Computed values

Compound, Space group, Case, Theory, Result, experiment
Ge2MnTe4, R-3m, +0.5% (0001) biaxial strain, r²SCAN+rVV10, volume per atom 27 Å³ per atom, -
beta-gallium selenide, -, -, SCAN0, computed E_gap 2.8 eV, "band gap 1.98 eV (295 K, optical absorption)"
SnZnLi2, F-43m, -, DFT-LDA, volume per atom 16 Å³ per atom, SnZnLi2 (Fm-3m): volume 18.38 Å³/atom (diffraction)
Pt3Te2, Cmcm, -, BEEF-vdW, formation energy from the elements -0.1 eV atom⁻¹, -